First-principles data

Formula & Symmetry & Case & observed & Method & Remark & Result \\
\hline
orthorhombic intermetallic Mo$_2$InSn$_3$ & No. 42 & - & - & BEEF-vdW & - & N(E) within ~0.2 eV of E$_F$ 0.660 states/eV per atom \\
wurtzite boron phosphide & - & biaxially strained by +2.25% in the (11$\bar{2}$0) plane, cell otherwise fixed & - & PET-OMAD-S (machine-learned potential) & - & minimum optical phonon frequency ω$_{min}$ at the Γ point (imaginary modes negative) 196.6 1/cm \\
BaCa3O4 & Pm-3m & - & - & PET-OMAD-S (machine-learned potential) & - & volume 16 Å³/atom \\
monoclinic ordered MgHf$_{0.5}$Zr$_{0.5}$N$_2$ & No. 10 & - & - & r²SCAN & - & shortest bond length from Zr to its first coordination sphere 2.215 angstrom; largest Zr–ligand distance in the first coordination shell 2.219 angstrom \\
tetragonal ordered NaMgSb$_{0.5}$As$_{0.5}$ & No. 99 & SL with (m, n) = (1, 1) & - & BEEF-vdW & - & formation enthalpy -0.5 eV per atom \\
MgPtIn & F-43m & - & - & PBEsol & - & N(E) within ~0.2 eV of E$_F$ 0.443 states/eV per atom; mean Fermi velocity ⟨v$_F$⟩ 8.965 10⁵ m/s; Hill-averaged shear modulus G$_H$ 23.92 GPa; VRH-averaged elastic modulus E 66.05 GPa; C$_{11}$ 126.7 GPa; C$_{12}$ 74.98 GPa \\
Ti2FeIr2PdAl2 & P-4m2 & - & - & SevenNet-l3i5 (machine-learned potential) & - & minimum optical phonon frequency ω$_{min}$ at the Γ point (imaginary modes negative) 25.10 1/cm \\
monoclinic sodium lithium tin oxide (Na$_2$Li$_2$SnO$_4$) & No. 12 & -1.5% uniaxial strain parallel to [100] & - & r²SCAN & without LO-TO splitting & maximum zone-center phonon frequency (no LO-TO splitting) 607 1/cm \\
Y2Pt3PdAl2 & P3m1 & - & - & TPSS & - & N(E) within ~0.2 eV of E$_F$ 0.530 states/eV per atom \\
tetragonal ordered Zn$_2$AsI$_{0.5}$Br$_{0.5}$ & No. 82 & biaxial ε$_∥$ = +0.8%, (100) plane & - & PBEsol & - & strain-induced change in total energy 0.490 meV/atom; mean biaxial stress (tension positive) 0.382 GPa \\
orthorhombic ordered Sn$_{1.5}$Si$_{1.5}$Pb & No. 38 & at 2 GPa & - & PBEsol & - & N(E) within ~0.2 eV of E$_F$ 0.144 states/eV per atom \\
orthorhombic ordered ZnS$_{0.2}$Te$_{0.8}$ & No. 44 & - & - & PBEsol & - & formation enthalpy -0.5 eV per atom \\
hexagonal VSe (vanadium monoselenide) & No. 194 & +2% uniaxial strain parallel to [0001] & unstrained VSe (P63/mmc): volume = 16.59 Å³/atom (diffraction) & BLYP & not the ground state & volume 21 Å³/atom \\
orthorhombic intermetallic Fe$_5$Ga & No. 65 & biaxial ε$_∥$ = +0.8%, (001) plane & - & r²SCAN+rVV10 & - & N(E) within ~0.2 eV of E$_F$ 0.542 states/eV per atom; spin polarization ratio near the Fermi energy -34.24 %; max. atomic spin moment m$_s$ 2.823 μB \\
In3Al2NP4 & Imm2 & - & - & GFN1-xTB (tight binding) & - & Debye temperature from elastic wave velocities 323.5 K \\
tetragonal BC$_3$Zr$_3$ & No. 123 & - & - & PBEsol & - & formation enthalpy -0.8 eV per atom \\
cubic magnesium palladium arsenide (MgPd$_2$As) & No. 225 & - & - & HSE06 & - & calculated E$_g$ 0.0 eV \\
TiCr2 & Fd-3m & - & - & PET-OMat-S (machine-learned potential) & - & minimum optical phonon frequency ω$_{min}$ at the Γ point (imaginary modes negative) 230.6 1/cm \\
tetragonal intermetallic Co$_2$Cu$_2$Al & No. 139 & - & - & EAM (force field) & - & C$_{44}$ 85.30 GPa; polycrystalline Poisson's ratio ν (Hill average) 0.356; v$_L$ (polycrystal) 4.300 km/s; isotropic aggregate V$_S$ 2.035 km/s; Debye temperature from elastic wave velocities 294.4 K \\
rhombohedral ordered Si$_{2.5}$Ge$_{1.5}$C & No. 160 & at 4 GPa & - & optB86b-vdW & - & volume 16 Å³/atom \\
orthorhombic intermetallic Y$_2$Ni$_2$Cu & No. 71 & - & - & AM05 & doubtful: it includes the strain energy of another functional's geometry & formation enthalpy -0.4 eV per atom \\
L21 AlNbRu$_2$ & - & biaxial ε$_∥$ = +1%, (001) plane & - & HSE06 & - & strain-induced change in total energy 4.642 meV/atom; mean biaxial stress (tension positive) 5.114 GPa \\
trigonal Ca$_3$Se$_2$Te & No. 164 & - & - & PBEsol & - & bulk modulus K 48 GPa \\
tetragonal strontium lead selenide (SrPbSe$_2$) & No. 123 & - & - & PET-OMAD-S (machine-learned potential) & - & formation enthalpy -1.3 eV per atom \\
Hf2NbAlC4 & Pmmm & - & - & HSE06 & - & volume 12 Å³/atom \\
L12 AgPt$_3$ & No. 221 & biaxial ε$_∥$ = +0.8%, (001) plane & - & WC & doubtful & N(E) within ~0.2 eV of E$_F$ 0.946 states/eV per atom \\
HfTiPd2Cu2Al2 & P-4m2 & - & - & MS-PBEl & - & volume 15 Å³/atom \\
tetragonal ordered In$_2$SnTe$_{0.5}$S$_{0.5}$ & No. 82 & - & - & r²SCAN & - & formation enthalpy -0.3 eV per atom \\
Ba2Sr2Zn4Si3Ge & I4mm & - & - & HSE06 & - & formation enthalpy -0.4 eV per atom \\
Ga3AsSb2 & P3m1 & at 4 GPa & - & r²SCAN+SOC & - & N(E) within ~0.2 eV of E$_F$ 0.013 states/eV per atom \\
tetragonal intermetallic TiPtAuCu & No. 119 & - & - & PBEsol & - & bulk modulus K 204 GPa \\
trigonal ordered Mg$_{0.125}$Zn$_{0.875}$O & No. 156 & biaxial ε$_∥$ = +3%, (0001) plane & - & r²SCAN+D3(BJ) & - & average electronic part of the relative permittivity 4.096; n$_∞$ (orientational average) 2.024 \\